With r2SCAN, we obtain for TiCu2Pt (#123) (on the lattice of TiRu2Pt) a calculated band gap of 0.0 eV. With HSE06, we obtain for Na2SO3 (#14) a calculated direct gap E_g,dir of 6.634 eV. With SOGGA, we obtain for ZrRuSi (#62) a cell volume per atom of 16 Å³/atom. As measured, ZrRuSi (P-62m) has a volume of 15.78 Å³/atom (diffraction). Calculations on Nb3GaN (#63) (+0.8% biaxial strain in the (001) plane) with r2SCAN yield a cell volume per atom of 15 Å³/atom. Calculations on UCd2P2O10 (#12) with r2SCAN (remark: without LO-TO splitting) yield a top zone-centre optical mode of 1076 cm^-1. With HSE06@PBE, we obtain for CsSe3Cl (#160) a calculated direct gap E_g,dir of 2.134 eV. With r2SCAN, we obtain for Ti4NO (#109) a density of states within about 0.4 eV of the Fermi energy of 0.528 states/eV per atom. Calculations on WHf3S4Se4 (#9) with PET-MAD-S 1.6 (machine-learned potential) yield a Voigt–Reuss–Hill shear modulus of 25.92 GPa, an aggregate Young's modulus Y (VRH) of 64.89 GPa, an ω_max(Γ) of the simulation cell of 332.7 cm^-1, an energy difference ΔE with respect to the R3m ordered configuration of 4.249 meV/atom, a ν_VRH of 0.252 and a longitudinal sound velocity v_l (polycrystalline) of 3.345 km/s.